Q: What does PET-OMat-S (machine-learned potential) give for B2 VRu in Pm-3m (at 8 GPa)?
A: The V/N is 13.1 Å3/atom.
Measurements on VRu (Pm-3m) at ambient pressure find a volume of 13.37 Å³/atom (diffraction).

Q: What does DFT-PBEsol give for Fe4Co3 in I4/mmm, #139 (at 12 GPa)?
A: The lattice parameter along the a axis is 2.751 Å, the unit cell dimension c is 19.32 Å, the mass per unit volume is 9.086 g/cc, the average nearest-neighbour interatomic distance is 2.384 Å, the shortest bond length from Co to its first coordination sphere is 2.381 Å and the maximum first-shell bond length around cobalt is 2.388 Å.

Task: estimate the PET-OMat-S+D3(BJ) (machine-learned potential) result for AgCdPS4 in I-4, #82.
Answer: V/N 23.6 Å3/atom

Q: What does DFT (LDA) give for LiLuNiGe in F-43m (on the lattice of LiLuNiSi)?
A: The theoretical minimum direct band gap is 1.157 eV.

Task: estimate the SevenNet-0 (machine-learned potential) result for NaCuZrTe3 in Cmcm, #63.
Answer: heat of formation -0.77 eV/atom

Q: What does SCAN+rVV10 give for NbOCl2 in C2/m, #12?
A: The heat of formation is -2.13 eV/atom.
Experimentally, NbOCl2 (C2) has a formation enthalpy of -185.1 kcal/mol, or -2.007 eV/atom (298 K).

Q: What does DFT (LDA) give for Ti2CoIrGe2 in Pmc21, #26?
A: The heat of formation is -0.73 eV/atom.

Q: What does r2SCAN+rVV10 give for MnGa2BiO8 in Cmmm?
A: The density of states within about 0.4 eV of the Fermi energy is 0.204 states/eV per atom, the spin polarization near the Fermi level is 88.50 % and the maximum site-projected spin moment is 2.648 μ_B.